DFT results

Compound; Space group; Case; Theory; Remark; Result; experiment
NiRhSb6; C2/m; -; RPBE; -; "hydrogen adsorption energy calculated with the RPBE functional 0.01 eV; sulfur adsorption energy calculated with the RPBE functional -0.184 eV; RPBE adsorption energy difference E_ads(H) − E_ads(S) 0.19 eV"; -
(011)-oriented ZrTaOs surface; Imma; -; DFT (r2SCAN); -; specific surface energy 2.82 J m-2; -
RhPt; R-3m; -; DFT (r2SCAN); -; volume per atom 14.5 A^3/atom; -
TiTaAlC; P-3m1; (10-10) surface; DFT (r2SCAN); -; specific surface energy 2.20 J m-2; -
(111)-oriented SrIr4In2Ge4 surface; I-42m; -; DFT (r2SCAN); may be polar; specific surface energy 1.42 J m-2; -
CuCdIn4; P4/mcc; (101) surface; DFT (r2SCAN); perhaps lowered by a distortion; specific surface energy 0.53 J m-2; -
AsS2; P21; substitutional tin impurity at the arsenic site (Sn_{As}); r2SCAN+rVV10, against HSE06's band edges; -; "donor ionisation energy (E_C − E_D) 1.67 eV; acceptor ionization energy 0.76 eV; ionisation energy of the defect's deepest level with respect to the closer band edge 0.76 eV"; -
Ba3SnO; Imma; -; hybrid DFT (HSE06); -; calculated band gap 0.00 eV; -
PbTi3O7; P21/m; -; DFT (r2SCAN); -; net spin moment 0.00 μ_B/atom; -
(012)-oriented MgCoAl4 surface; Pmma; spin-restricted; DFT (r2SCAN); -; specific surface energy 1.28 J m-2; -
Ga4Al2O9; P-3c1; -; hybrid DFT (HSE06); -; calculated band gap 5.56 eV; -
Rh3TlSnS2; R-3m; -; r2SCAN+rVV10; -; "G-modulus 63 GPa; E-modulus 160 GPa"; -
NaCuTe2; P21/c; -; r2SCAN+rVV10; -; net spin moment 0.00 μ_B/atom; -
Ba2SmInSe5; Cmc21; -; r2SCAN+rVV10; -; volume per atom 30.1 A^3/atom; volume = 29.67 Å³/atom (153 K, diffraction)
Ag16ScGa7B8S32; I-4; -; r2SCANh; -; formation energy from the elements -0.55 eV atom⁻¹; -
B-type scandium sesquioxide; -; substitutional tin impurity at the scandium site (Sn_{Sc}); the study of a defect (r2SCAN, against HSE06's band edges); -; defect formation energy at mid-gap under the most favorable growth conditions 0.34 eV; -